compound, space group, system, experiment, theory, mean atomic volume [Å^3/atom]
MoP, P-6m2, -2% biaxial strain in the (0001) plane, unstrained MoP (P-6m2): volume 14.35 Å³/atom (diffraction), DFT-PBEsol, 13.8
HfMoO5, "Amm2, orthorhombic", -, -, CHGNet 0.3.0 (machine-learned potential), 14.6
ordered Mg1.5Zn1.5Ga2N4, "C2, monoclinic", -, -, DFT (r2SCAN), 11.7
Sn2S3Se, P3m1, -, -, PBEsol+D3(BJ), 21.8
ordered CuIn0.5Al0.5S2, "P-3m1, trigonal", -, -, LDA+U, 20.1
ordered CdS0.5Se0.5, "Cm, monoclinic", Cm atomic arrangement with 56% mixed pairs, -, DFT-PBEsol, 26.3
lanthanum lutetium oxide (LaLuO3), "P-3m1, trigonal", -, -, MACE-MPA-0 (machine-learned potential), 14.6
Pd3Co2NiSi3, "Pm, monoclinic", -, -, SevenNet-l3i5 (machine-learned potential), 12.9